K2GaP2 (P21/c): theory against experiment

Volume
- calculated, r2SCAN+rVV10: 28.42 Å³/atom
- measured: 29.16 Å³/atom (diffraction)